Calculated properties

As measured, unstrained Cu3SbS4 (I-42m) has a volume of 19.49 Å³/atom (diffraction). famatinite Cu3SbS4 (I-42m) (+2% biaxial strain in the (001) plane) was studied in r²SCAN, where its volume equals 19.6 Å³/atom. Within GGA-PBEsol, WCu (P4/mmm) (-1% biaxial strain in the (001) plane) is found to have a volume of 13.5 Å³/atom.